RaBaSe2 (R-3m, No. 166) by HSE06 hybrid DFT (remark: without LO-TO splitting) → highest zone-center phonon 134 cm⁻¹
C2SiGe3 (Cm, No. 8) by PET-OMAD-S (machine-learned potential) (remark: without LO-TO splitting) → highest zone-center phonon 958 cm⁻¹
CaMgAu2Ga (I-4m2, No. 119) by DFT (PBEsol) (remark: without LO-TO splitting) → highest zone-center phonon 263 cm⁻¹
BaMgTiSe4 (P4/nbm, No. 125) by r2SCAN meta-GGA (remark: without LO-TO splitting) → highest zone-center phonon 381 cm⁻¹
ZnTe (P6_422, No. 181) by DFT (PBEsol) (remark: without LO-TO splitting) → highest zone-center phonon 201 cm⁻¹; vs measured: ZnTe (F-43m): highest zone-centre phonon 176.8 cm⁻¹ (inelastic neutron scattering at room temperature)
Cd2Hg2SSe2Te (Amm2) by PET-OMat-S (machine-learned potential) (remark: without LO-TO splitting) → highest zone-center phonon 236 cm⁻¹
GeSi6C (P3m1, No. 156) by DFT (PBEsol) (remark: without LO-TO splitting) → highest zone-center phonon 708 cm⁻¹
Ag2CdVTe4 (I-42m, No. 121) by r2SCAN meta-GGA (remark: without LO-TO splitting) → highest zone-center phonon 261 cm⁻¹
Sr3Bi2O8 (R-3m) by r2SCAN+D3(BJ)-ATM (remark: without LO-TO splitting) → highest zone-center phonon 736 cm⁻¹
RuSi (Pnma, No. 62) by DFT (PBEsol) (remark: without LO-TO splitting) → highest zone-center phonon 434 cm⁻¹
GeSi2 (P-3m1, No. 164), biaxially strained by -1.5% in the (0001) plane by DFT (PBEsol) (remark: without LO-TO splitting) → highest zone-center phonon 503 cm⁻¹
Au3TaSSe3 (R3m) by DFT (PBEsol) (remark: without LO-TO splitting) → highest zone-center phonon 362 cm⁻¹
GaCl2I (C2/m), at 3 GPa by r2SCAN+D3(BJ) (remark: without LO-TO splitting) → highest zone-center phonon 425 cm⁻¹
HfVAl6 (P4/mmm, No. 123) by HSE06 hybrid DFT (remark: without LO-TO splitting) → highest zone-center phonon 364 cm⁻¹
MgHgZnCdTe4 (Cm, No. 8), biaxially strained by -2% in the (010) plane by HSE06 hybrid DFT (remark: without LO-TO splitting) → highest zone-center phonon 258 cm⁻¹
TiNbSe4 (P2/m, No. 10), +2% biaxial (001) strain at constant perpendicular cell length by GFN1-xTB (tight binding) (remark: doubtful: it relaxed to a cell whose proportions differ from the given one's by over 8%; without LO-TO splitting) → highest zone-center phonon 272 cm⁻¹
Hf2V2C3N (Pmmm, No. 47) by DFT (PBEsol) (remark: without LO-TO splitting) → highest zone-center phonon 813 cm⁻¹
IrSF (P3m1, No. 156), at 4 GPa by HSE06+D3 (remark: without LO-TO splitting) → highest zone-center phonon 481 cm⁻¹
Sn2Pb2S2TeSe (Pm, No. 6), uniaxially strained by +2.4% along [100], zero transverse strain by r2SCAN+rVV10 (remark: without LO-TO splitting) → highest zone-center phonon 268 cm⁻¹
Mg2HgSeTe2 (Cm, No. 8) by DFT (PBEsol) (remark: without LO-TO splitting) → highest zone-center phonon 275 cm⁻¹
TiN2O6F2 (P-3) by r2SCAN+D3(BJ) (remark: without LO-TO splitting) → highest zone-center phonon 1045 cm⁻¹
ZnGeN2 (P63/mmc) by DFT-LDA (remark: without LO-TO splitting) → highest zone-center phonon 899 cm⁻¹; vs measured: ZnGeN2 (Pna21): highest zone-centre phonon 785.9 cm⁻¹ (single crystal, polarized micro-Raman)
c-BN, sheared by +2.25% between the [110] and [001] axes by AM05 (remark: without LO-TO splitting) → highest zone-center phonon 1083 cm⁻¹; vs measured: unstrained BN (zinc blende, F-43m): highest zone-centre phonon 1055 cm⁻¹ (UV Raman)
V2Rh (Fd-3m, No. 227) by HSE06 hybrid DFT (remark: without LO-TO splitting) → highest zone-center phonon 498 cm⁻¹
InBAl6N8 (P3m1, No. 156) by DFT (PBEsol) (remark: without LO-TO splitting) → highest zone-center phonon 1118 cm⁻¹
wurtzite CdO, +2% axial strain in the [1-100] direction by DFT (PBEsol) (remark: without LO-TO splitting) → highest zone-center phonon 424 cm⁻¹; vs measured: unstrained CdO (rocksalt, Fm-3m): highest zone-centre phonon 262 cm⁻¹ (infrared measurements)
K2LiIrH6 (P-3m1, No. 164) by PBEsol0+SOC (remark: without LO-TO splitting) → highest zone-center phonon 2030 cm⁻¹
AuScS2 (R-3m) by DFT (PBEsol) (remark: without LO-TO splitting) → highest zone-center phonon 419 cm⁻¹
SnInSeS (R3m, No. 160) by SevenNet-0 (machine-learned potential) (remark: without LO-TO splitting) → highest zone-center phonon 195 cm⁻¹
AlSiTe3 (C2/m, No. 12), +1.5% biaxial (001) strain at constant perpendicular cell length by rVV10 (remark: without LO-TO splitting) → highest zone-center phonon 464 cm⁻¹
In2O3 (C2/m, No. 12) by DFT (PBEsol) (remark: without LO-TO splitting) → highest zone-center phonon 627 cm⁻¹; vs measured: In2O3 (Ia-3): highest zone-centre phonon 636 cm⁻¹ (at 10 K, by Raman spectroscopy, on a single crystal)
CsCdBiBr6 (P312, No. 149) by SOGGA (remark: without LO-TO splitting) → highest zone-center phonon 164 cm⁻¹